| Crystal | Symmetry | System | experiment | Method | Theoretical minimum direct band gap [eV] |
|---|---|---|---|---|---|
| BN | F-43m | +3% biaxial strain in the (001) plane | BN (hexagonal (h-BN), P63/mmc): smallest direct gap = 6.4 eV (film, 300 K, photocurrent spectroscopy) | DFT (PBE) | 8.190 |
| rock-salt sodium bromide | Fm-3m, No. 225 | - | band gap = 7.5 eV (NaCl structure) | HSE06@PBE | 5.313 |
| calcite-type GaBO3 | R-3c | - | - | PBE0@PBE | 6.819 |
| zinc-blende AlAs | F-43m | - | smallest direct gap = 3.14 eV (zincblende, 300 K, transmission) | HSE06@PBE | 2.806 |